- SbGeSi6 (space group R3, No. 146): DFT (PBEsol) lowest zone-center optical phonon frequency (negative if imaginary) 63.88 1/cm, phonon resistivity ρ_ph perpendicular to c at room temperature 79.99 μΩ-cm, phonon-limited electrical resistivity ρ_c at room temperature 62.59 μΩ-cm, electron-phonon mass enhancement parameter λ 0.910, electronic mean free path at room temperature 3.274 nm
- Rb4AuICl2 (space group P2/m, No. 10): SOGGA (remark: doubtful: it includes the strain energy of another functional's geometry) E_f -1.33 eV/atom
- MgCd2HgS4 (space group I-42m), +1% biaxial strain in the (001) plane: r2SCAN meta-GGA lattice strain perpendicular to the (001) planes -1.484 %
- HgGa2Se4 (space group P-42m, No. 111): mBEEF calculated E_g 1.16 eV; vs observed: HgGa2Se4 (I-4): band gap = 1.95 eV (single crystal, photoelectric measurements)
- CoTeI (space group Pmmn, No. 59), +0.8% uniaxial strain along [100]: DFT-LDA calculated E_g 0.00 eV
- SrAg5 (space group F-43m): vdW-DF atomic volume 22.9 Å3/atom; vs observed: SrAg5 (P6/mmm): volume = 21.29 Å³/atom (diffraction)
- Ti2W2C3 (space group Imm2): DFT (PBEsol) K_0 288 GPa
- NaCuHgSnSe4 (space group I-4, No. 82), +2.4% biaxial strain in the (110) plane: HSE06 hybrid DFT atomic volume 28.5 Å3/atom